Pd9NiSn2 (P4/mmm), Pb substituting for Sn, 1 in 4
functional: HISS
remark: doubtful
largest single-site spin moment (m_max): 1.592 Bohr magnetons

(100)-oriented TlCuBiCl6 surface (C2), 10.4 Å thin film
functional: PBEsol
largest single-site spin moment (m_max): 0.494 Bohr magnetons

NbMo3Se4Te4 (P3m1), Cr substituting for Mo (next to 6 Se), 1 in 9
functional: MS0
largest single-site spin moment (m_max): 2.344 Bohr magnetons

Fe2MnSnN (P4/mmm), point defect Ga_Sn, x_Ga = 25%
functional: r2SCAN
largest single-site spin moment (m_max): 3.251 Bohr magnetons

Cu2InFeSe4 (I-42m)
functional: sX-LDA
largest single-site spin moment (m_max): 4.362 Bohr magnetons

(010)-oriented VInF3 surface (C2/m), 8.0 Å thin film
functional: vdW-DF
largest single-site spin moment (m_max): 2.324 Bohr magnetons

(110)-oriented Cd2Mn3O8 surface (C2/m), 5.0 Å thin film
functional: HSE06
remark: not the ground state
largest single-site spin moment (m_max): 2.821 Bohr magnetons

kagome-staircase Ni3V2O8
functional: rMS-RPBEl
largest single-site spin moment (m_max): 1.604 Bohr magnetons
measured: ordered moment = 2.4 μB (single crystal, for Ni, 0.1 K, single-crystal neutron diffraction)